Calculated properties

Q: What does DFT (PBEsol) give for scandium monogermanide in P2₁/m?
A: The calculated band gap is 0.00 eV.

Experimentally, VB (CrB type, Cmcm) has a resistivity of 35 μΩ cm.
Q: What does r2SCAN meta-GGA give for vanadium monoboride in I4₁/amd?
A: The resistivity from phonons at 300 K (in the basal plane) is 13.72 μΩ cm, the resistivity from phonons at 300 K (along c) is 12.46 μΩ cm, the electron-phonon coupling constant λ is 0.233 and the electrons' mean free path at 300 K is 11.07 nm.

Q: What does HSE06 hybrid DFT give for CsK₂Ag₃Sb₂ in R3̄m?
A: The calculated smallest direct gap is 1.710 eV.

Task: estimate the PET-OMat-S (machine-learned potential) result for V6RhNi in Pm-3.
Answer: shear modulus (Hill average) 90.14 GPa, Young's modulus (Hill average) 234.3 GPa, elastic constant C11 365.0 GPa, elastic constant C12 110.2 GPa, elastic constant C44 71.30 GPa and Poisson's ratio (Hill average) 0.300

Task: estimate the DFT (PBEsol) result for AgCl₃ in R3̄m.
Answer: formation energy -0.26 eV per atom

Q: What does rVV10 give for Ta₅VSe₄ in Cmmm (remark: doubtful)?
A: The density of states within about 0.4 eV of the Fermi level is 0.550 states/eV per atom.

Q: What does DFT (PBEsol) give for Na2LiSb in P63/mmc?
A: The lowest optical phonon at the zone centre (negative if imaginary) is 52.98 cm⁻¹.

Task: estimate the r2SCAN meta-GGA result for Mn2CoNi9 in P-3m1.
Answer: lowest optical phonon at the zone centre (negative if imaginary) 127.6 cm⁻¹

Measurements on AlN (wurtzite, P63mc) find a bulk modulus of 208 GPa (powder, high-pressure XRD).
Task: estimate the DFT (PBEsol) result for aluminum nitride in P4₂/mnm.
Answer: bulk modulus 190 GPa

Measurements on Au3Zn (Cmce) find a volume of 16.26 Å³/atom (diffraction).
Q: What does HSE06 hybrid DFT give for Au3Zn in Pm-3m?
A: The volume is 16.8 Å³ per atom.

Q: What does r2SCAN+rVV10 give for TiNiAl₄ in Amm2?
A: The formation energy is -0.40 eV per atom.

Task: estimate the PET-OMAD-S (machine-learned potential) result for ordered In₀.₂Ga₀.₈Sb₀.₆As₀.₄ in R3m.
Answer: shear modulus (Hill average) 25.00 GPa, Young's modulus (Hill average) 64.39 GPa, elastic constant C11 85.52 GPa, elastic constant C12 32.40 GPa, elastic constant C13 29.78 GPa and elastic constant C33 100.7 GPa

Q: What does PET-MAD-S 1.6+D3(BJ) (machine-learned potential) give for NaK2Rb2F5 in C2/m?
A: The lowest optical phonon at the zone centre (negative if imaginary) is 74.26 cm⁻¹.

Q: What does HSE06 hybrid DFT give for HfV₂N in P4/nmm (on the lattice of TiV2N)?
A: The calculated band gap is 0.00 eV.

When unstrained Al2O3 (R-3c) is measured, the electronic permittivity is 3.1 (single crystal, 300 K). When unstrained Al2O3 (corundum, R-3c) is measured, the refractive index is 1.768 (at 589.3 nm, birefringent).
Task: estimate the DFT (PBEsol) result for theta-aluminum oxide (-1% biaxial strain in the (001) plane).
Answer: lowest optical phonon at the zone centre (negative if imaginary) 184.8 cm⁻¹, mean electronic relative permittivity 3.202 and long-wavelength refractive index (mean over directions) 1.790

Task: estimate the r2SCAN meta-GGA result for VCr₃B₂ in Fmm2.
Answer: longest distance from B to its first shell of neighbours 2.213 Å

Q: What does MACE-MPA-0+D3(BJ) (machine-learned potential) give for HfSnPtSe₆ in Cm?
A: The lowest optical phonon at the zone centre (negative if imaginary) is 45.47 cm⁻¹.

Q: What does r2SCAN meta-GGA give for niobium diphosphide in C2/m?
A: The lowest optical phonon at the zone centre (negative if imaginary) is 174.1 cm⁻¹.

Task: estimate the r2SCAN meta-GGA result for TaWV₂P₄ in Fmm2.
Answer: volume 14.2 Å³ per atom

Task: estimate the MACE-MPA-0 (machine-learned potential) result for NiLiZn5 in P4/mmm.
Answer: lowest optical phonon at the zone centre (negative if imaginary) 46.93 cm⁻¹

Task: estimate the PBEsol+DMFT result for Ti₂Ni₂InBi in I4̄2d.
Answer: largest lasting moment of a d shell in the paramagnet 0.019 μB and largest instantaneous moment of a d shell 1.647 μB

Task: estimate the HSE06 hybrid DFT result for Ba₂TaNbO₇ in Cm.
Answer: calculated band gap 5.78 eV

Task: estimate the SCAN result for silver aluminium sulfide in C2/c (remark: doubtful: it includes the strain energy of another functional's geometry).
Answer: formation energy -0.82 eV per atom

Task: estimate the r2SCAN meta-GGA result for TaNbSi2C4 in P3m1.
Answer: resistivity from phonons at 300 K (in the basal plane) 108.8 μΩ cm, resistivity from phonons at 300 K (along c) 96.64 μΩ cm, electron-phonon coupling constant λ 0.813 and electrons' mean free path at 300 K 2.723 nm

Q: What does PET-OMAD-S (machine-learned potential) give for PdGa₂ in Fm3̄m?
A: The formation energy is -0.46 eV per atom.

Task: estimate the PBEsol+D3(BJ) result for BaBeAsH in P3m1.
Answer: calculated band gap 1.34 eV

Task: estimate the HSE06+D3(BJ) result for Nb2TiSnS8 in P-1.
Answer: volume 19.3 Å³ per atom

Task: estimate the DFT (PBEsol) result for CsPbTlCl₆ in P312 (+2% biaxial strain in the (11-20) plane).
Answer: mean electronic relative permittivity 3.032 and long-wavelength refractive index (mean over directions) 1.741

Task: estimate the GFN1-xTB (tight binding) result for Pb₃CdTe₄ in C2/m.
Answer: bulk modulus 73 GPa

Task: estimate the rev-vdW-DF2 result for B₂NP in Pmn2₁.
Answer: calculated smallest direct gap 0.866 eV

Q: What does r2SCAN meta-GGA give for Pd₅Ge in R32 (on the lattice of Pd5Sn)?
A: The mean distance to the nearest neighbour is 2.785 Å and the mean distance from the Ge site to its 12 nearest neighbours is 2.804 Å.

Task: estimate the DFT-LDA result for LiS8 in P-1.
Answer: formation energy -0.26 eV per atom